formula  symmetry  system  experiment  theory  result
ordered Mg$_{0.8}$Cd$_{0.2}$Ag  P4/mmm  -  -  r2SCAN  lattice constant a 3.324 Å; lattice constant c 16.38 Å
NaFeAs  P4/nmm  -  a = 3.949, c = 7.04 Å (tetragonal, powder, diffraction)  PBEsol  lattice constant a 3.867 Å; lattice constant c 6.846 Å
NbCu$_2$  Fd$\bar{3}$m  Fe-on-Cu substitution (Fe$_{Cu}$), on 1 of 16 sublattice sites  -  PBEsol  lattice constant a 6.831 Å; mean distance from the doped site to its 6 nearest neighbours 2.441 Å; change in volume per atom -0.322 %
HfTi2N3  P-3m1  -  -  PBEsol  lattice constant a 3.059 Å; lattice constant c 7.423 Å; density 8.732 g/cm³; mean distance to the nearest neighbour 2.143 Å; shortest distance between two atoms 2.118 Å
SnPtS$_2$Se$_2$  -  ultrathin sheet  -  PBEsol  lattice constant a 3.665 Å; lattice constant b 6.321 Å; mean distance to the nearest neighbour 2.463 Å; height between the outermost atoms 3.105 Å; mean distance from Se to its 3 nearest neighbours 2.623 Å
ZnAl2O4  Cmcm  -  ZnAl2O4 (gahnite, Fd-3m): density = 4.62 g/cm³  PBEsol  lattice constant a 2.785 Å; lattice constant b 9.206 Å; lattice constant c 9.493 Å; density 5.003 g/cm³; mean distance to the nearest neighbour 1.911 Å; mean distance from Zn to its 6 nearest neighbours 2.161 Å
B2 ScCu  Pm$\bar{3}$m  -  a = 3.256 Å (CsCl type, 298 K)  PBE  lattice constant a 3.255 Å; density 5.225 g/cm³; mean distance to the nearest neighbour 2.819 Å; shortest distance between two atoms 2.819 Å
ordered Sn$_{0.75}$Ge$_{0.25}$O$_2$  Pmmm  Sb-on-Sn substitution (Sb$_{Sn}$) (site 2 of 3), on 1 of 6 sublattice sites  -  PBE  lattice constant a 3.194 Å; lattice constant b 6.712 Å; lattice constant c 6.792 Å; mean distance from the doped site to its 6 nearest neighbours 2.020 Å; change in volume per atom 1.695 %
CuSn$_4$  -  (110) thin film, film thickness ~8 Å  -  PBEsol  lattice constant a 6.280 Å; lattice constant b 6.694 Å; mean distance to the nearest neighbour 2.653 Å; height between the outermost atoms 7.110 Å
ordered Mo$_{0.5}$W$_{0.5}$Se$_2$  P$\bar{6}$m2  -  -  PBE+D3(BJ)  lattice constant a 3.276 Å; lattice constant c 12.74 Å
Sn$_3$SSe$_5$  -  ultrathin sheet  -  r2SCAN  lattice constant a 3.810 Å; lattice constant b 19.78 Å; height between the outermost atoms 3.192 Å
HfW$_3$Al$_2$C$_2$  P3m1  Hg-on-Al substitution (Hg$_{Al}$) (next to 6 Al and 6 W), on 1 of 8 sublattice sites  -  LDA  lattice constant a 3.044 Å; lattice constant c 13.65 Å; mean distance from the doped site to its 12 nearest neighbours 2.937 Å; change in volume per atom 1.253 %
GaAl$_5$P$_3$As$_3$  P1  Sb-on-As substitution (Sb$_{As}$) (site 2 of 3), on 1 of 6 sublattice sites  -  PBE  lattice constant a 3.999 Å; lattice constant b 6.935 Å; lattice constant c 10.57 Å; mean distance from the doped site to its 4 nearest neighbours 2.601 Å; change in volume per atom 2.068 %
BiSb$_3$S$_3$Te$_3$  Cm  -  -  PBE+D3(BJ)  lattice constant a 19.17 Å; lattice constant b 4.104 Å; lattice constant c 7.075 Å; density 6.337 g/cm³; mean distance to the nearest neighbour 2.848 Å; β of the conventional cell 97.48 °
Mo$_3$GeSi$_5$  Fmm2  Sb-on-Si substitution (Sb$_{Si}$) (next to 3 Ge, 5 Mo and 2 Si), on 1 of 15 sublattice sites  -  r2SCAN  lattice constant a 4.602 Å; lattice constant b 13.80 Å; lattice constant c 7.944 Å; mean distance from the doped site to its 10 nearest neighbours 2.714 Å; change in volume per atom 2.784 %
NbCo$_2$  Fd$\bar{3}$m  -  a = 6.75 Å (MgCu2 type (C15))  PBEsol  lattice constant a 6.636 Å